Calculated properties

Rb2CaHfSe4 in C2/m, no. 12, +3.6% uniaxial strain along [100] by DFT-PBEsol → cell length a 16.34 Å, length of lattice vector b 4.003 Å, c lattice constant 7.181 Å, ρ 5.074 g/cc, average nearest-neighbor distance 2.885 Å, d_min(Rb–first shell) 3.366 Å
Cu2O in Pn-3m, no. 224, +2.4% biaxial strain in the (001) plane, other dimensions held by PBEsol+D3(BJ) → electron effective mass 0.88 mₑ; vs lab value: unstrained Cu2O (Pn-3m): electron mass 0.98 m_e
ordered Sn0.25Ge0.75S0.25Se0.75 in Pm, no. 6 by rev-vdW-DF2 → formation enthalpy -0.33 eV atom⁻¹
BaSrNiWO6 in F-43m, no. 216 by mBJ → magnetization M 0.20 μB per atom
CuZr2 in C2/m, no. 12 by EAM (force field) → mean atomic volume 19.5 Å^3/atom; vs lab value: CuZr2 (I4/mmm): volume 19.33 Å³/atom (diffraction)
cubic diamond (C) by PBE+SOC (remark: without LO-TO splitting) → highest optical phonon frequency at Γ 1316 cm⁻¹; vs lab value: highest zone-centre phonon 1332 cm⁻¹ (diamond, single crystal, T2g, Raman)
theta-Al2O3, +2% uniaxial strain along [001], other dimensions held by rigid-ion Morse (force field) → total energy per atom referenced to zero strain 4.388 meV/atom, uniaxial tensile stress (negative in compression) 7.872 GPa
rhombohedral AgTaO3 in R3c, no. 161 by DFT-PBEsol → calculated bandgap 1.79 eV
LaNi2Zn in P63/mmc, +3% biaxial strain in the (10-10) plane by MACE-MPA-0 (machine-learned potential) → mean atomic volume 17.1 Å^3/atom
LiCaSb in P4/nmm, no. 129 by GW (G0W0@PBE) → calculated minimum direct energy gap 1.748 eV
Y2CuGa8 in P4/mmm by DFT-r2SCAN → mean atomic volume 18.3 Å^3/atom
TaMoS4 in R3m, no. 160 by PBE+D3(BJ) → density of states N(E) averaged over approximately E_F ± 0.2 eV 0.380 states/eV per atom
Ag3SnP7 in P21/m, +1% biaxial strain in the (001) plane by DFT-r2SCAN → calculated bandgap 0.78 eV
Se in P3121, no. 152, +1% biaxial strain in the (0001) plane by DFT (LDA) → calculated bandgap 0.30 eV; vs lab value: unstrained Se (P3121): band gap 1.8 eV (0 K)
PbZnTe2 in P-6m2, no. 187, at 1.5 GPa by PBE+D3(BJ) → cell length a 4.252 Å, c lattice constant 17.20 Å, ρ 6.506 g/cc, average nearest-neighbor distance 2.769 Å, d_min(Te–first shell) 2.550 Å, distance from Te to its farthest first-shell neighbor 2.988 Å
cubic BaTiO3 in Pm-3m, no. 221 by PW91 → calculated bandgap 1.71 eV; vs lab value: band gap 3.41 eV (thermal gap from high-temperature equilibrium conductivity (above 600 C), conductivity minimum vs PO2)